DFT results

orthorhombic Ga2Sn2S5 [Pna2_1], on the r2SCAN structure by HISS -> theoretical least direct gap 2.64 eV
K2WO4 [C2/m] by HSE -> theoretical least direct gap 6.31 eV
CaZn2N2 [P-3m1], on the r2SCAN structure by DD-r2SCANH with spin-orbit coupling -> theoretical least direct gap 2.08 eV [experiment: band gap = 1.9 eV (crystalline CaZn2N2, powder, 300 K, optical absorption)]
alpha-alane (AlH3) by rVV10 -> theoretical least direct gap 2.28 eV [experiment: optical gap = 3.72 eV (powder, UV-vis diffuse reflectance absorption edge)]
monoclinic LaSbS2Br2 [P2_1/c], on the r2SCAN+rVV10 structure by G0W0@r2SCAN, plus r2SCAN's shift by spin-orbit coupling -> theoretical least direct gap 3.52 eV
Na3MoO4Cl [P4/nmm] by HSE -> theoretical least direct gap 6.08 eV
trigonal Pd3P2S8 [P-3m1] by HSE06+D3 -> theoretical least direct gap 2.82 eV
cubic MgO [Fm-3m], on the r2SCAN structure by r2SCANh -> theoretical least direct gap 6.55 eV [experiment: band gap = 7.8 eV (magnesia)]
zinc-blende InP [F-43m] by HSEsol -> theoretical least direct gap 1.41 eV [experiment: band gap = 1.3 eV (p-type)]
Ba3Tb2P4S16 [Pbcn] by AM05 (remark: 4f levels left out) -> theoretical least direct gap 2.36 eV
orthorhombic Ba2In2Se5 [Pbca], on the r2SCAN+rVV10 structure by HISS -> theoretical least direct gap 2.73 eV
La3LuSe6 [Pnnm], on the r2SCAN+rVV10 structure by G0W0@r2SCAN, plus r2SCAN's shift by spin-orbit coupling -> theoretical least direct gap 1.32 eV [experiment: band gap = 1.26 eV (powder, diffuse reflectance)]
monoclinic B4C [Cm] by RPBE -> theoretical least direct gap 3.13 eV [experiment: B4C (rhombohedral, R-3m): band gap = 2.1 eV (298 K, listed as direct)]
monoclinic K2SiO3 [P2_1/c] by PBE0 (remark: it relaxed far from the starting structure) -> theoretical least direct gap 6.17 eV
orthorhombic TbScO3 [Pnma] by GGA-PBE (remark: 4f levels left out) -> theoretical least direct gap 4.50 eV [experiment: TbScO3 (Pnma): band gap = 5.61 eV (film, ellipsometry)]
rock-salt BaO [Fm-3m], on the r2SCAN structure by r2SCAN0 -> theoretical least direct gap 4.27 eV [experiment: smallest direct gap = 3.98 eV (NaCl type, single crystal, 2 K, direct gap at X point)]